First-principles data

Within DFT-PBEsol, Cd2SeTe in R3m, rhombohedral is found to have a theoretical direct gap Eg,dir of 0.234 eV.
Experimentally, MoTe2 (P63/mmc) has a smallest direct gap of 1.03 eV (room-temperature photoluminescence). 3R-MoTe2 was studied in hybrid DFT (HSE06), where its theoretical direct gap Eg,dir equals 1.457 eV.